Calculated properties

HfZr3S7Se (space group No. 156), neutral sulfur vacancy defect (site 1 of 7), cell size N_atoms = 36 by optB88-vdW (remark: doubtful: the moment doesn't fit the electron count, so bands are partly filled on this k-mesh) → total magnetic moment per cell 1.508 μB, largest local magnetic moment (spin contribution) 0.358 μB
NaZnAsO4 (space group No. 82) by SevenNet-l3i5 (machine-learned potential) → formation energy per atom -1.51 eV atom⁻¹
Zr5GaSn2 (space group No. 140) by GGA-PBEsol → bulk modulus B 118 GPa
trirutile-type MgBi2O6, molybdenum replacing magnesium, sublattice concentration 1/4 by GGA-PBEsol → substitution energy -0.97 eV
GdGa3O6 (space group No. 12) by GGA-PBEsol → largest local magnetic moment (spin contribution) 6.776 μB
In3GaP4 (space group I212121), neutral In vacancy (site 2 of 3), 32-atom cell by HSEsol → calculated largest eigenvalue gap in the neighborhood of the Fermi level 1.183 eV, calculated HOMO-LUMO gap 0.000 eV; vs measured: In0.75Ga0.25P (P63mc): band gap 1.6 eV (nanostructure, 10 K, photoluminescence assigned to band-to-band emission)
Hf3NbC2Si2 (space group No. 156), neutral niobium antisite on the hafnium site (site 1 of 3), cell size N_atoms = 32 by HSE → near-Fermi-level density of states (DOS, window half-width ≈ 0.4 eV) 0.326 states/eV per atom
SrCaAg3 (space group No. 63) by GGA-PBEsol → near-Fermi-level density of states (DOS, window half-width ≈ 0.2 eV) 0.467 states/eV per atom, polycrystalline shear modulus in the Voigt-Reuss-Hill approximation 17.59 GPa, isotropic Young's modulus in the Voigt–Reuss–Hill (VRH) scheme 46.32 GPa, isotropic Poisson ratio (VRH) 0.317, isotropic aggregate VP 3.355 km s⁻¹, polycrystalline shear wave velocity 1.737 km s⁻¹